Computed values

At the PBE level, Te substituting for I (11-fold site) in BaI2 (P-62m) (16.7% Te) shows a net spin moment of the cell of 1 μB and a largest spin moment on one atom of 0.806 μB.

At the PBE level, the (1 1 0) surface plane of B1 lead monoselenide (13.1 Å slab) shows an ionization potential of 4.70 eV.

According to r²SCAN, monoclinic Pt₄GeSi₃ (Pm, monoclinic) (remark: doubtful: it includes the strain energy of another functional's geometry) has an energy of formation of -0.63 eV per atom.

At the HSE06+D3(BJ) level, a 2D sheet of monoclinic Sb₄Se₃Te₃ (Cm, monoclinic) (thickness 1 layer) shows a calculated band gap of 1.08 eV. Experiment gives bulk Sb2Se1.5Te1.5 (alloy) an optical gap of 0.09 eV (optical properties).

According to HSE06, the (112̄0) surface plane of trigonal scandium gallium nitride (ScGaN₂) (P3m1, trigonal) (5.0 Å slab) has a calculated smallest direct gap of 2.688 eV.

According to PBEsol, the (112̄0) surface plane of wurtzite gallium(III) antimonide (P6₃mc, hexagonal) (10.8 Å slab) has an ionization potential of 4.71 eV. Experiment gives GaSb (F-43m) an ionisation energy of 4.91 eV.

At the RPBE level, V(Al)× (site 1 of 3) in monoclinic gallium aluminum oxide (GaAl₃O₆) (Cm, monoclinic) (30-atom simulation cell, with respect to the elemental phases) (remark: doubtful: it includes the strain energy of another functional's geometry) shows a defect formation energy of 11.39 eV.

According to HSE06, monoclinic Bi₄S₃Te₃ (Cm, monoclinic) has a calculated smallest direct gap of 0.843 eV. When Bi2Te1.5S1.5 (alloy, R-3m) is measured, the band gap is 0.2 eV (ARPES at 10-80 K).

According to LDA, In(Si) in willemite-II trisilicon tetranitride (sublattice concentration 1/12) has a net spin moment of the cell of 0.936 μB and a largest spin moment on one atom of 0.117 μB.

At the MACE-MPA-0 (machine-learned potential) level, the (112̄0) surface plane of trigonal tin silicide (SnSi₂) (P3m1, trigonal) (film thickness: 6.2 Å, termination: H) shows a surface energy relative to the bulk and H2 molecules of 0.115 J/m².

At the PBE level, V(Zn)× (site 3 of 3) in trigonal cadmium zinc oxide (CdZnO₂) (P3m1, trigonal) (36-atom simulation cell, with respect to the elemental phases) shows a defect formation energy of 5.02 eV.

According to LDA, hexagonal hafnium tungsten nitride (HfWN₂) (P6̄m2, hexagonal) has a volume of 10.6 Å³ per atom.